Computed values

- gallium monoselenide (GaSe), two-dimensional crystal: DFT-PBE CBM depth below vacuum 4.00 eV
- α-gallium sesquioxide (R3̄c, #167), under biaxial strain of +1.5% in the (0001) plane: DFT-PBEsol out-of-plane strain ε_⊥ for the (0001) orientation -1.127 %
- germanium(II) selenide (GeSe), two-dimensional crystal, biaxial strain ε_∥ = +3%: PET-OMat-S (machine-learned potential) lowest Γ-point phonon frequency excluding acoustic modes (imaginary reported as negative) 69.55 1/cm
- CrB-type calcium monosilicide, 8 GPa: DFT-PBE (remark: without LO-TO splitting) highest Γ-point phonon frequency 426 1/cm; vs expt.: CaSi (Cmcm): highest zone-centre phonon 355.9 cm⁻¹ (film, micro-Raman at room temperature)
- Mg2Br3I (P3m1), at 3 GPa: GW (G0W0 from LDA) calculated minimum vertical band gap 4.766 eV
- L10 ZnNi, under biaxial strain of -2.4% in the (001) plane: DFT-PBEsol density of states within about 0.2 eV of the Fermi energy 0.351 states/eV per atom, average Fermi velocity 6.843 10⁵ m/s
- VHfO₄ (P2₁/c, #14): DFT-PBEsol volume 11.0 Å^3/atom
- Hf₂SnZrSi₂O₁₂ (C2, #5), -3% uniaxial strain parallel to [010]: DFT-PBE electron effective mass 0.90 m0
- In₃Ga₂ScN₆ (C2/m, #12), ε = +3% along [001], all other strain components zero: DFT-r2SCAN energy relative to the unstrained structure 11.66 meV atom⁻¹, axial stress under uniaxial loading (tensile positive) 10.88 GPa
- WV (Pm3̄m, #221): DFT-PBE volume 14.6 Å^3/atom
- Mg2SiO4 (P-3m1), +3% biaxial strain in the (10-10) plane: DFT-PBEsol cell parameter along the c axis 4.934 Å, ρ 3.065 g/cm^3, avg. NN distance r_NN 1.785 Å, minimum distance from Mg to its nearest neighbors 2.087 Å, distance from magnesium to the furthest atom in its first coordination sphere 2.296 Å, out-of-plane strain ε_⊥ for the (101̄0) orientation -2.083 %; vs expt.: unstrained Mg2SiO4 (forsterite, Pnma): density 3.22 g/cm³ (theoretical density)
- NiCo₃Ge₄ (R3, #146), under biaxial strain of +1.6% in the (0001) plane: DFT (LDA) calculated band gap 0.00 eV